Computed values

formula  symmetry  system  expt.  functional  remark  result
Ag1 B2 Na1 Te4  I422, tetragonal  -  -  GGA-PBEsol  -  formation energy 0.11 eV/atom
Mo2 S4 Se1 Te1 W1  -  two-dimensional crystal, biaxial in-plane strain ε = +3%  -  GGA-PBEsol  -  mean distance to the nearest neighbour 2.454 Å; height between the outermost atoms 3.622 Å; shortest distance from Mo to its first shell of neighbours 2.397 Å; longest distance from Mo to its first shell of neighbours 2.725 Å
Ca1 Yb1  Pmmn, orthorhombic  -  -  PET-OMat-S (machine-learned potential)  doubtful: it relaxed to a cell whose proportions differ from the given one's by over 8%  volume 35.0 Å³/atom
Mg2 Sc1  P6₃/mmc, hexagonal  at the lattice parameters of Mg₂Y  -  GGA-PBEsol  -  density of states within about 0.2 eV of the Fermi level 1.187 states/eV per atom
N4 Ta1 Ti2 W1  P3m1, trigonal  under biaxial strain of -1.5% in the (0001) plane  -  GGA-PBEsol  -  volume 9.7 Å³/atom
KNbS3  R3m  +0.75% uniaxial strain along [0001]  -  GGA-PBE  -  energy relative to the unstrained cell 0.136 meV/atom; uniaxial stress, positive in tension 0.386 GPa
Cd1 S2 Se1 Zn2  P3m1, trigonal  at the lattice parameters of MgZn₂S₂Se  -  GGA-PBEsol  -  mean electron effective mass 0.13 m_e
MoWO5  Pmma  -  -  GGA-PBE  -  net magnetic moment 0.17 μB/atom
Ge3 N8 Si3  Pm, monoclinic  uniaxial strain ∥ [010]: -2.25%  -  GGA-PBEsol  -  energy relative to the unstrained cell 8.401 meV/atom; uniaxial stress, positive in tension -10.41 GPa
Ni1 Si4 Ti3  Pm, monoclinic  -  -  GGA-PBE  -  density of states within about 0.2 eV of the Fermi level 0.479 states/eV per atom
Hf1 S1 Te3 W1  -  two-dimensional crystal, at the lattice parameters of WMoSTe₃  -  r²SCAN  doubtful  work function 4.90 eV
B6 Ca1  Pm3̄m, cubic  at the lattice parameters of BaB₆  -  CHGNet 0.3.0 (machine-learned potential)  -  lowest optical phonon at the zone centre (negative if imaginary) 95.72 cm⁻¹
Pb4 S3 Se1  Cmmm, orthorhombic  -  -  HSE  -  calculated band gap 0.94 eV
SrFe2P4O14  P-1  -1.5% biaxial strain in the (001) plane  SrFe2P4O14 (P-1): a = 4.795, b = 7.108, c = 7.83 Å (diffraction, on the paper's own axes)  GGA-PBEsol  not the ground state  lattice constant a 4.745 Å; lattice constant b 7.039 Å; lattice constant c 7.959 Å; density 3.581 g/cm³; mean distance to the nearest neighbour 1.614 Å; shortest distance from Fe to its first shell of neighbours 1.936 Å
hexagonal NiSe  -  -  volume 15.51 Å³/atom (diffraction)  r²SCAN  -  volume 15.2 Å³/atom
Au1 Hg1 Sn8  C222, orthorhombic  uniaxial strain ∥ [100]: +1.6%  -  GGA-PBE  -  volume 27.5 Å³/atom
CsTiSSe  Pmm2  -  -  LDA  -  formation energy -1.06 eV/atom
Cl2 Co1  -  two-dimensional crystal, ε = +1.5% along the shortest lattice translation, zero transverse strain  -  SevenNet-0 (machine-learned potential)  -  lowest optical phonon at the zone centre (negative if imaginary) 138.6 cm⁻¹
Mg2Bi  P6/mmm  -  -  r²SCAN  -  formation energy 0.11 eV/atom
Ag3 Pt1  Pm3̄m, cubic  -  -  rev-vdW-DF2  -  volume 17.0 Å³/atom
O1 Rb2  R3̄m, rhombohedral  at the lattice parameters of Cs₂O  -  GGA-PBE  -  mean distance to the nearest neighbour 2.793 Å; mean distance from the Rb site to its 3 nearest neighbours 2.793 Å
Bi1 Cd1 Ge1 P1  R3m, rhombohedral  -  -  rev-vdW-DF2  -  lowest optical phonon at the zone centre (negative if imaginary) 17.66 cm⁻¹
Pb2ZrNbO6  P4mm  -  -  MACE-MPA-0 (machine-learned potential)  -  volume 14.9 Å³/atom
Ge3 Si3 Ta10  Fmm2, orthorhombic  -  -  GGA-PBE  -  lattice constant a 5.174 Å; lattice constant b 14.23 Å; lattice constant c 14.29 Å; density 13.33 g/cm³; mean distance to the nearest neighbour 2.640 Å; shortest distance from Ta to its first shell of neighbours 2.576 Å